1. Rb2ZnTiO4 (I-4), wavelength: 1064: crystal optics for second-harmonic generation (r²SCAN's bands, shifted to HSE06's gap) walk-off of the best phase-matched direction at 1064 nm 0.4 degrees, birefringence at 1064 nm 0.029, shortest phase-matched harmonic 518 nm
2. Hf(CN2)2 (Pn-3m): r2SCAN electronic permittivity 2.83
3. HgV2O6 (C2/m): PBEsol net moment 0.00 μB/atom
4. NaGaTeSe (Cc): r2SCAN energy of formation -0.87 eV/atom
5. AgSCN (C2/m): r²SCAN+D4 (remark: without LO-TO splitting) top optical phonon 2193 cm-1; vs experimental value: AgSCN (C2/c): highest zone-centre phonon 2150 cm⁻¹ (powder, Raman)
6. MgPdAl (P4/nmm): r2SCAN energy of formation -0.58 eV/atom
7. C15 CuBe2: r2SCAN net moment 0.00 μB/atom
8. SrN2 (I4/mmm): r2SCAN depth of absorption at 30.4 nm by TDDFT 16.0 nm, depth of absorption at 58.4 nm by TDDFT 12.9 nm, reflectance at 30.4 nm by TDDFT 2.16 %, reflectance at 58.4 nm by TDDFT 3.3 %
9. CsHfIO6 (Imma): r2SCAN volume 15.9 Å³/atom
10. Hg9O2 (C2/m): r²SCAN+rVV10 density 12.90 g/cm³, energy above competing phases 45 meV/atom, cohesive energy 1.25 eV/atom, states at Fermi level 0.18 per eV per atom
11. In2GeI4 (Pbam): r²SCAN+rVV10 energy of formation -0.39 eV/atom
12. TiBeGe (P63/mmc): r2SCAN energy of formation -0.46 eV/atom
13. CuAlSi2As4 (Pc): HSE06 computed least direct gap 0.64 eV
14. CaGe3HCl5 (P3m1): vdW-DF-cx density 2.83 g/cm³
15. AgGaTeSe (Pna21): r2SCAN electronic permittivity by r2SCAN 8.64
16. LaF3 (P63/m): r2SCAN net moment 0.00 μB/atom